Computed values

hexagonal AlCu (space group P6$_{3}$/mmc) was studied in LDA, where its density of states within about 0.2 eV of the Fermi energy equals 0.429 states/eV per atom and its mean Fermi velocity ⟨v$_{F}$⟩ equals 9.517 10⁵ m/s.
Within GGA-PBEsol, tetragonal HfTiGe$_{2}$O$_{8}$ (space group I$\bar{4}$) is found to have a volumetric mass density of 7.052 g/cc, a mean NN distance of 1.828 Å, a length of lattice vector a of 4.773 Å, a cell length c of 10.33 Å and an average nearest-neighbor distance at the 8-coordinate Ti site of 2.109 Å.
tetragonal Co$_{2}$PtPdSi$_{2}$ (space group P$\bar{4}$m2) (+1.5% uniaxial strain along [001]) was studied in PET-OMAD-S (machine-learned potential), where its energy relative to the unstrained structure equals 2.562 meV/atom and its applied uniaxial stress (σ > 0 for tension) equals 4.014 GPa.
When InAs (F-43m) is measured, the volume is 27.79 Å³/atom (diffraction). Within PET-OMat-S (machine-learned potential), wurtzite indium arsenide is found to have a volume of 29.7 A^3/atom.
Sc4Co7Ge6 (space group Im-3m) (+1.6% uniaxial strain along [111], other dimensions held) was studied in LDA, where its density of states within about 0.4 eV of the Fermi energy equals 0.602 states/eV per atom, its energy relative to the unstrained structure equals 3.327 meV/atom and its applied uniaxial stress (σ > 0 for tension) equals 4.898 GPa.
Within GGA-PBE, CoPtNi2Si4 (space group Pm) (+0.8% uniaxial strain along [100]) is found to have a length of lattice vector a of 5.278 Å, a unit cell dimension b of 3.359 Å, a cell length c of 5.829 Å, a volumetric mass density of 7.774 g/cc, a mean NN distance of 2.314 Å and a distance from platinum to the closest atom in its first coordination shell of 2.375 Å.
Within GGA-PBE, rhombohedral AgBiF$_{4}$ (space group R$\bar{3}$m) is found to have a calculated min. direct gap of 2.484 eV.
Within LDA, rhombohedral PbGe$_{4}$STe$_{4}$ (space group R3m) is found to have an average electron effective mass of 0.24 m0.